PBE run on Zn3Ga2O6 (space group R3m) finished: formation energy = -1.59 eV/atom
r2SCAN run on tetragonal Si₂Sr, ε_[001] = -1.2%, uniaxial finished: cell volume per atom = 22.6 Å^3/atom [experimental value: unstrained Si2Sr (I41/amd): volume 22.63 Å³/atom (diffraction)]
PBEsol run on GeNi₃PtSi₃ (space group Pm), biaxial ε∥ = -1.2%, (010) plane finished: average DOS within approximately ±0.2 eV of the Fermi level = 0.297 states/eV per atom, total energy per atom referenced to zero strain = 2.451 meV atom⁻¹, mean in-plane normal stress in the tension-positive convention = -2.591 GPa
r2SCAN run on Ga₂SeTe (space group Fmmm) finished: computed direct band gap = 0.239 eV [experimental value: GaTe0.5Se0.5 (alloy, monoclinic, C2/m): band gap 1.8 eV (nanostructure, photoluminescence)]